Computed values

| crystal | space group | theory | mean atomic volume [Å³ per atom] | expt. |
|---|---|---|---|---|
| CaF2 | Fm-3m | PET-MAD (a learned potential that was trained on r2SCAN), at its own relaxed structure and not DFT's | 13.5 | volume 13.59 Å³/atom (diffraction) |
| L12 LuPt3 | - | RPBE | 17.4 | volume 16.33 Å³/atom (diffraction) |